Formula & Symmetry & System & Method & Remark & Theoretical lowest direct bandgap [eV] & observed \\
\hline
HfSiO$_{4}$ & I4$_{1}$/amd, tetragonal & - & HSE06@PBE & - & 7.829 & - \\
Al$_{4}$PAs$_{3}$ & R3m, rhombohedral & biaxial ε$_{∥}$ = -1.5%, (0001) plane & PBE0 & - & 3.701 & - \\
GeSi$_{7}$ & P$\bar{4}$3m, cubic & biaxial ε$_{∥}$ = -2.4%, (001) plane & GW (G0W0 from PBE) & - & 0.660 & - \\
MgPbSeTe & R3m, rhombohedral & keeping the PbCdSeTe lattice & HSE06 hybrid DFT & - & 1.379 & - \\
lanthanum yttrium oxide (La$_{3}$YO$_{6}$) & P3m1, trigonal & uniaxial strain ∥ [1$\bar{1}$00]: -3%, transverse dimensions constant & revPBE & - & 4.015 & - \\
ordered GaTe$_{0.25}$Se$_{0.25}$S$_{0.5}$ & - & two-dimensional crystal, +1% biaxial strain in its plane & r2SCAN meta-GGA & - & 1.820 & - \\
Ge3SSeTe & P3m1, trigonal & - & HSE06 hybrid DFT & doubtful: the step to a band edge, which was taken from another method's bands, may not hold here & 0.687 & - \\
magnesium zinc oxide (MgZnO$_{2}$) & P4mm, tetragonal & - & r2SCAN meta-GGA & - & 3.665 & MgZnO2 (alloy, P63mc): band gap = 4.5 eV (film) \\
rock-salt LiCl & - & - & DFT (PBE) & - & 6.204 & band gap = 9.4 eV (NaCl structure) \\
Al2PSb & R3m & at 2 GPa & GW (G0W0 from PBEsol) & - & 1.214 & - \\
In2AlN3 & Cmc21 & -3% uniaxial strain along [010] & HSE06 hybrid DFT & - & 2.041 & - \\
lanthanum bismuth aluminum oxide (LaBiAl$_{2}$O$_{6}$) & R32, rhombohedral & - & DFT-LDA & - & 2.795 & - \\
alpha-Al$_{2}$ZnS$_{4}$ & - & - & HSE06 hybrid DFT & - & 3.458 & - \\
Ge8SSe3Te4 & Pm & +2.4% uniaxial strain along [010], other dimensions held & DFT-LDA & - & 0.471 & - \\
SnGe$_{2}$Si$_{3}$N$_{8}$ & Pm, monoclinic & +1% axial strain in the [001] direction & HSE06@PBE & - & 3.729 & - \\
titanium oxide (TiO$_{2}$) & Fd$\bar{3}$m, cubic & biaxial ε$_{∥}$ = +0.75%, (001) plane & GFN1-xTB (tight binding) & - & 3.149 & unstrained TiO2 (anatase, I41/amd): smallest direct gap = 3.5 eV \\